Sr2CrWO6 double perovskite (I4/m): calculated and measured properties

### Lattice constant a
| source | value | notes |
|---|---|---|
| GGA-PBEsol | 5.498 Å | calculated |
| measured | 5.526 Å | 10 K, neutron powder diffraction |

### Lattice constant c
| source | value | notes |
|---|---|---|
| GGA-PBEsol | 7.772 Å | calculated |
| measured | 7.814 Å | 10 K, neutron powder diffraction |